Simulation summary

| compound | space group | system | method | remark | result | experimental value |
|---|---|---|---|---|---|---|
| ZnBeSTe | R3m, No. 160 | -0.8% [0001] uniaxial strain | hybrid DFT (HSE06) | - | calculated VBM–CBM gap 1.82 eV | - |
| CdMgSTe | Pmm2 | -0.75% biaxial strain in the (100) plane | hybrid DFT (HSE06) | - | calculated direct gap E$_g$,dir 1.876 eV | - |
| In3Al3PN5 | P3m1 | - | DFT (r2SCAN) | - | heat of formation -0.55 eV per atom | - |
| Sn$_2$TeSe$_4$S$_2$ | C2, No. 5 | - | PET-OMat-S+D3(BJ) (machine-learned potential) | - | polycrystalline shear modulus in the Voigt-Reuss-Hill approximation 17.13 GPa; Hill-averaged Young's modulus 43.75 GPa; ω$_{max}$(Γ) of the simulation cell 285.7 cm-1; mixing enthalpy with respect to P$\bar{3}$1m Sn$_2$TeS$_6$ and P$\bar{3}$1m Sn$_2$TeSe$_6$ 2.353 meV per atom; ν (Hill average) 0.277 | - |
| FeYB$_2$O$_6$ | R$\bar{3}$, No. 148 | - | hybrid DFT (HSE06) | not the ground state | volume 10.3 A^3/atom | - |
| CdBaOSe | P6$_3$mc, No. 186 | +1.5% biaxial strain in (0001), no Poisson relaxation | DFT (r2SCAN) | - | strain energy 4.641 meV per atom; mean biaxial stress (tension positive) 1.869 GPa | - |
| RbTlSiSe3 | P1 | - | DFT-PBEsol | - | electron effective mass 0.62 m0 | - |
| ordered AlAs$_{0.5}$Sb$_{0.5}$ | P$\bar{4}$m2, No. 115 | ε$_{biax}$ = +1.2% in the (001) plane | rSCAN | - | volume 26.4 A^3/atom | - |
| niobium disilicide | Cmcm, No. 63 | ε$_{biax}$ = +2.4% in the (001) plane | hybrid DFT (HSE06) | - | calculated VBM–CBM gap 0.00 eV | unstrained NbSi2 (P6222): band gap 0 eV (a metal, no gap) |
| Mo$_4$Nb | P$\bar{1}$, No. 2 | - | DFT-PBEsol | - | volume 15.7 A^3/atom | - |
| Al$_2$LuSi$_2$ | P$\bar{3}$m1, No. 164 | ε$_{biax}$ = -1.6% in the (0001) plane | PBEsol+D3 | - | mean density of states in a window of roughly ±0.2 eV centred on E$_F$ 0.303 states/eV per atom; strain energy 5.273 meV per atom; mean biaxial stress (tension positive) -2.700 GPa | - |
| Sn$_3$Hg$_5$Se$_8$ | R$\bar{3}$m, No. 166 | - | r2SCAN+rVV10 | - | mean density of states in a window of roughly ±0.4 eV centred on E$_F$ 0.285 states/eV per atom | - |
| scandium oxysulphide | P$\bar{3}$m1, No. 164 | ε$_{biax}$ = -1.5% in the (0001) plane | sX-LDA | - | calculated VBM–CBM gap 2.85 eV | - |
| CdFrCl$_3$ | Pm$\bar{3}$m, No. 221 | - | DFT-PBEsol | - | polycrystalline shear modulus in the Voigt-Reuss-Hill approximation 16.74 GPa; Hill-averaged Young's modulus 43.50 GPa; elastic modulus C$_{11}$ 64.11 GPa; elastic modulus C$_{12}$ 22.04 GPa; elastic modulus C$_{44}$ 14.36 GPa | - |
| pyrochlore-type scandium pyrosilicate | - | - | DFT-PBEsol | doubtful: two programs disagree under PBEsol | lowest optical-branch frequency at the BZ center (negative for an imaginary mode) -33.83 cm-1 | - |
| In$_4$Ag$_2$Sc | P4/mmm, No. 123 | - | PET-MAD-S 1.6 (machine-learned potential) | - | lowest optical-branch frequency at the BZ center (negative for an imaginary mode) 51.24 cm-1 | - |
| Al$_4$ZnPdY$_2$ | Amm2, No. 38 | - | DFT-PBEsol | - | bulk modulus 95 GPa | - |
| ordered In$_{0.25}$Al$_{0.75}$Sb$_{0.5}$P$_{0.5}$ | P3m1, No. 156 | [1$\bar{1}$00] axis strained by +1.5%, remaining dimensions unchanged | DFT-PBEsol | without LO-TO splitting | maximum zone-center phonon frequency (no LO-TO splitting) 416 cm-1 | - |
| Y2Ag2Se3S | Cm | at 2 GPa | DFT (r2SCAN) | - | lowest optical-branch frequency at the BZ center (negative for an imaginary mode) 49.60 cm-1; average high-frequency dielectric constant 7.015; mean long-wavelength refractive index 2.649 | - |
| Sn$_2$CdPb$_3$S$_6$ | C2/m, No. 12 | - | DFT-PBEsol | doubtful: the gap is so narrow that the bands may be inverted | electron effective mass 0.16 m0 | - |
| PdPtTa$_2$ | Cmmm, No. 65 | ε$_{biax}$ = +1.5% in the (001) plane | BEEF-vdW | - | lowest optical-branch frequency at the BZ center (negative for an imaginary mode) 55.33 cm-1 | - |
| Ge$_7$STe$_6$ | R$\bar{3}$m, No. 166 | - | MACE-MPA-0 (machine-learned potential) | without LO-TO splitting | maximum zone-center phonon frequency (no LO-TO splitting) 191 cm-1 | - |
| Ga$_2$NiFe$_5$ | I4/mmm, No. 139 | - | DFT-PBEsol | - | heat of formation -0.15 eV per atom | - |
| SnSc$_2$GeO$_7$ | Cm, No. 8 | - | hybrid DFT (HSE06) | - | ω$_{max}$(Γ) of the simulation cell 988.0 cm-1 | - |
| ordered EuS$_{0.25}$Se$_{0.5}$Te$_{0.25}$ | Cmmm, No. 65 | - | LDA+U | - | calculated VBM–CBM gap 0.00 eV | - |
| Sr2LaSbO6 | C2/m | - | optB88-vdW | - | heat of formation -2.95 eV per atom | - |
| IrTa | P4/mmm, No. 123 | - | SevenNet-l3i5 (machine-learned potential) | without LO-TO splitting | maximum zone-center phonon frequency (no LO-TO splitting) 147 cm-1 | - |
| ordered AlP$_{0.5}$As$_{0.5}$ | P3m1, No. 156 | fixed Ga$_2$PAs cell | PET-OMat-S (machine-learned potential) | - | lowest optical-branch frequency at the BZ center (negative for an imaginary mode) 49.08 cm-1 | - |
| indium monoiodide | Cmme, No. 67 | - | rVV10 | - | volume 38.7 A^3/atom | InI (Cmcm): volume 37.35 Å³/atom (diffraction) |
| Nb3CoMo4 | P4/mmm | - | HISS | - | magnetization M 0.29 μ_B/atom | - |
| Al$_3$WHf$_2$ | R$\bar{3}$m, No. 166 | -1.5% [0001] uniaxial strain | hybrid DFT (HSE06) | without LO-TO splitting | maximum zone-center phonon frequency (no LO-TO splitting) 486 cm-1 | - |
| Zn2GeSiSbAs3 | P1 | - | DFT (r2SCAN) | - | electron effective mass 0.16 m0 | - |